DFT-PBE gives Mg₂Sn₃O₅ [I4̄m2] (external pressure of 12 GPa) a lattice constant a of 3.165 Å, a lattice constant c of 28.54 Å, a density of 5.631 g/cm³, a mean distance to the nearest neighbour of 2.069 Å and a mean distance from the Sn site to its 4 nearest neighbours of 2.277 Å. DFT-PBE predicts that MgZn₆Se₇ [R3m] has a lattice constant a of 4.080 Å, a lattice constant c of 70.08 Å, a density of 4.780 g/cm³, a mean distance to the nearest neighbour of 2.489 Å, a shortest distance from Se to its first shell of neighbours of 2.481 Å and a longest distance from Se to its first shell of neighbours of 2.600 Å. DFT-PBEsol gives HfTiN₂ [P6̄m2] (+1% uniaxial deformation along [11̄00]) a lattice constant a of 3.050 Å, a lattice constant c of 5.216 Å, a density of 10.11 g/cm³, a mean distance to the nearest neighbour of 2.166 Å, a shortest distance from Hf to its first shell of neighbours of 2.213 Å and a longest distance from Hf to its first shell of neighbours of 2.225 Å. DFT (r2SCAN) predicts that LiNbSe₃ [R3̄c] has a lattice constant a of 6.768 Å, a lattice constant c of 17.09 Å, a density of 4.948 g/cm³ and a mean distance to the nearest neighbour of 2.533 Å. DFT-PBEsol predicts that Zr₁₀CrSb₅ [I422] (+2% uniaxial deformation along [110]) has a lattice constant a of 11.16 Å, a lattice constant c of 5.458 Å, a density of 7.692 g/cm³, a mean distance to the nearest neighbour of 2.829 Å, a shortest distance from Sb to its first shell of neighbours of 2.729 Å and a longest distance from Sb to its first shell of neighbours of 3.265 Å. rev-vdW-DF2 gives PbGe₂C [P3m1] (external pressure of 2 GPa) a lattice constant a of 3.227 Å, a lattice constant c of 8.464 Å, a density of 7.928 g/cm³, a mean distance to the nearest neighbour of 2.233 Å, a shortest distance from C to its first shell of neighbours of 1.950 Å and a longest distance from C to its first shell of neighbours of 1.950 Å. DFT (LDA) gives Ti₂PtNiSi₄ [Pm] a lattice constant a of 5.303 Å, a lattice constant b of 3.620 Å, a lattice constant c of 5.904 Å, a density of 6.767 g/cm³, a mean distance to the nearest neighbour of 2.376 Å and a β of the conventional cell of 90.64 °. DFT-PBE predicts that VMo₃P₄ [Pmm2] has a lattice constant a of 3.216 Å, a lattice constant b of 6.376 Å, a lattice constant c of 5.576 Å, a density of 6.719 g/cm³, a mean distance to the nearest neighbour of 2.432 Å and a shortest distance from P to its first shell of neighbours of 2.420 Å. DFT (LDA) predicts that HfZr₃Se₈ [P4̄m2] (external pressure of 1.5 GPa) has a lattice constant a of 4.527 Å, a lattice constant c of 13.05 Å, a density of 6.732 g/cm³, a mean distance to the nearest neighbour of 2.639 Å, a shortest distance from Hf to its first shell of neighbours of 2.631 Å and a longest distance from Hf to its first shell of neighbours of 2.953 Å. In the lab, YB2 (P6/mmm) shows a = 3.29, c = 3.835 Å (diffraction) and a density of 5.07 g/cm³ (AlB2 type, calculated from lattice constants, X-ray density). DFT-PBEsol predicts that AlB2-type YB2 [P6/mmm] has a lattice constant a of 3.272 Å, a lattice constant c of 3.818 Å, a density of 5.185 g/cm³, a mean distance to the nearest neighbour of 2.155 Å, a shortest distance from B to its first shell of neighbours of 1.889 Å and a longest distance from B to its first shell of neighbours of 1.889 Å. PBE+D3(BJ) predicts that AlVAs₂I₂ [Cm] (-1.5% uniaxial deformation along [010]) has a lattice constant a of 15.06 Å, a lattice constant b of 3.636 Å, a lattice constant c of 6.041 Å, a density of 5.189 g/cm³, a mean distance to the nearest neighbour of 2.560 Å and a shortest distance from As to its first shell of neighbours of 2.438 Å. DFT-PBE predicts that Ga2PSb [P-4m2] has a lattice constant a of 4.138 Å, a lattice constant c of 5.878 Å, a density of 4.820 g/cm³, a mean distance to the nearest neighbour of 2.496 Å, a shortest distance from Sb to its first shell of neighbours of 2.631 Å and a longest distance from Sb to its first shell of neighbours of 2.631 Å. DFT-PBEsol predicts that TiSiGe [C2/m] (-1.2% isotropic strain within the (001) plane) has a lattice constant a of 13.57 Å, a lattice constant b of 3.539 Å, a lattice constant c of 7.290 Å, a density of 5.637 g/cm³, a mean distance to the nearest neighbour of 2.508 Å and a shortest distance from Ti to its first shell of neighbours of 2.566 Å. PBE+D3(BJ) predicts that TaWS₃Se [P3m1] (-1% isotropic strain within the (0001) plane) has a lattice constant a of 3.223 Å, a lattice constant c of 12.27 Å, a density of 8.125 g/cm³, a mean distance to the nearest neighbour of 2.451 Å, a shortest distance from Ta to its first shell of neighbours of 2.435 Å and a longest distance from Ta to its first shell of neighbours of 2.570 Å. In the lab, unstrained AgGaSe2 (chalcopyrite, I-42d) shows a = 5.98 Å (300 K) and a density of 5.7 g/cm³ (298 K). DFT-PBEsol predicts that chalcopyrite AgGaSe2 [I-42d] (+4.5% biaxial strain in the (001) plane) has a lattice constant a of 6.191 Å, a lattice constant c of 10.38 Å, a density of 5.604 g/cm³, a mean distance to the nearest neighbour of 2.498 Å, a shortest distance from Ag to its first shell of neighbours of 2.647 Å and a longest distance from Ag to its first shell of neighbours of 2.647 Å. DFT-PBEsol predicts that Ga₂AlP₃ [P3m1] (+1% uniaxial deformation along [0001]) has a lattice constant a of 3.845 Å, a lattice constant c of 9.530 Å, a density of 3.529 g/cm³, a mean distance to the nearest neighbour of 2.361 Å, a shortest distance from Al to its first shell of neighbours of 2.363 Å and a longest distance from Al to its first shell of neighbours of 2.380 Å. DFT-PBE predicts that Sc2InN3 [Immm] has a lattice constant a of 3.253 Å, a lattice constant b of 4.588 Å, a lattice constant c of 9.687 Å, a density of 5.667 g/cm³ and a mean distance to the nearest neighbour of 2.248 Å. As measured, Ba2YPaO6 (Fm-3m) at ambient pressure has a = 8.718 Å (X-ray powder camera). DFT (r2SCAN) predicts that Ba₂YPaO₆ [Fm3̄m] (external pressure of 5 GPa) has a lattice constant a of 8.693 Å, a density of 6.983 g/cm³, a mean distance to the nearest neighbour of 2.338 Å, a shortest distance from Y to its first shell of neighbours of 2.199 Å, a longest distance from Y to its first shell of neighbours of 2.199 Å and a change in volume of -3.557 %. In experiments on SiC (P63mc), a = 3.09, c = 15.12 Å (6H) and the density is 3.217 g/cm³ (6H, X-ray). DFT-PBEsol gives 6H-carborundum [P6₃mc] a lattice constant a of 3.081 Å, a lattice constant c of 15.12 Å, a density of 3.216 g/cm³, a mean distance to the nearest neighbour of 1.886 Å, a shortest distance from C to its first shell of neighbours of 1.885 Å and a longest distance from C to its first shell of neighbours of 1.895 Å. As measured, unstrained Ba3BPO7 (hexagonal, P63mc) has a density of 4.883 g/cm³ (calculated from X-ray cell). As measured, unstrained Ba3BPO7 (P63mc) has a = 5.49, c = 14.755 Å. DFT (r2SCAN) predicts that Ba₃BPO₇ [P6₃mc] (+0.75% uniaxial deformation along [0001]) has a lattice constant a of 5.512 Å, a lattice constant c of 14.81 Å, a density of 4.822 g/cm³, a mean distance to the nearest neighbour of 1.778 Å, a shortest distance from O to its first shell of neighbours of 1.391 Å and a longest distance from O to its first shell of neighbours of 1.540 Å. DFT-PBEsol predicts that L10 NiPt [P4/mmm] has a lattice constant a of 2.678 Å, a lattice constant c of 3.575 Å, a density of 16.43 g/cm³ and a mean distance to the nearest neighbour of 2.604 Å. In experiments on unstrained Li13Sn5 (P-3m1), the density is 3.46 g/cm³. In experiments on unstrained Li13Sn5 (trigonal, P-3m1), a = 4.7, c = 17.12 Å. DFT (r2SCAN) gives Li₁₃Sn₅ [P3̄m1] (+0.8% uniaxial deformation along [11̄00]) a lattice constant a of 4.712 Å, a lattice constant c of 17.04 Å, a density of 3.484 g/cm³, a mean distance to the nearest neighbour of 2.800 Å, a shortest distance from Li to its first shell of neighbours of 2.764 Å and a longest distance from Li to its first shell of neighbours of 3.417 Å. Measurements on CdGa2O4 (Fd-3m) find a = 8.59 Å (spinel) and a density of 6.62 g/cm³ (spinel, X-ray density). DFT-PBE gives cadmium gallium oxide spinel a lattice constant a of 8.737 Å, a density of 6.291 g/cm³ and a mean distance to the nearest neighbour of 2.057 Å. PBE+U gives HoCrSi₂O₇ [Cmme] a lattice constant a of 7.705 Å, a lattice constant b of 13.43 Å and a lattice constant c of 4.570 Å. Experiment gives unstrained ZrI4 (cubic, Pa-3) a density of 4.85 g/cm³. PBE+D3(BJ) predicts that zirconium(IV) iodide [C2/c] (-0.75% isotropic strain within the (001) plane) has a lattice constant a of 13.39 Å, a lattice constant b of 8.200 Å, a lattice constant c of 7.068 Å, a density of 5.125 g/cm³, a mean distance to the nearest neighbour of 2.779 Å and a shortest distance from Zr to its first shell of neighbours of 2.711 Å. DFT-PBE gives K₄P₃Br₃ [Cm] a lattice constant a of 11.61 Å, a lattice constant b of 8.170 Å, a lattice constant c of 9.440 Å, a density of 1.916 g/cm³, a mean distance to the nearest neighbour of 2.825 Å and a β of the conventional cell of 108.8 °. DFT-PBEsol gives PdAg3Cu2Sn2 [Pm] (+1% biaxial strain in the (100) plane) a lattice constant a of 4.849 Å, a lattice constant b of 4.591 Å, a lattice constant c of 5.921 Å, a density of 10.01 g/cm³, a mean distance to the nearest neighbour of 2.749 Å and a shortest distance from Pd to its first shell of neighbours of 2.691 Å. In the lab, ScAl3 (Pm-3m) shows a = 4.103 Å (L12 ordered cubic, 300 K) and a density of 3.032 g/cm³ (X-ray density). DFT-PBE predicts that L12 scandium trialuminide has a lattice constant a of 4.105 Å, a density of 3.022 g/cm³ and a mean distance to the nearest neighbour of 2.903 Å. DFT-PBE predicts that SmNi₄B₄ [P4₂/n] has a lattice constant a of 7.161 Å and a lattice constant c of 3.753 Å. DFT-PBE predicts that AgCuGa2Se4 [I-4] (+1% biaxial strain in the (001) plane) has a lattice constant a of 5.900 Å, a lattice constant c of 11.21 Å, a density of 5.337 g/cm³, a mean distance to the nearest neighbour of 2.490 Å, a shortest distance from Se to its first shell of neighbours of 2.465 Å and a longest distance from Se to its first shell of neighbours of 2.643 Å. Measurements on unstrained CuTaN2 (R-3m) find a = 3.136, c = 17.438 Å (powder). DFT (r2SCAN) gives delafossite copper tantalum nitride [R3̄m] (-2% uniaxial deformation along [11̄00]) a lattice constant a of 3.099 Å, a lattice constant c of 17.51 Å, a density of 9.215 g/cm³, a mean distance to the nearest neighbour of 1.908 Å, a shortest distance from Cu to its first shell of neighbours of 1.851 Å and a longest distance from Cu to its first shell of neighbours of 1.851 Å. Experimentally, unstrained YSn3 (Pm-3m) has a = 4.667 Å (experimental value quoted from Kawashima et al.). DFT-PBEsol gives AuCu3-type YSn₃ (-1.2% uniaxial deformation along [111]) a lattice constant a of 4.638 Å, a density of 7.407 g/cm³, a mean distance to the nearest neighbour of 3.263 Å, a shortest distance from Y to its first shell of neighbours of 3.263 Å, a longest distance from Y to its first shell of neighbours of 3.297 Å and a mean transverse strain of 0.373 %.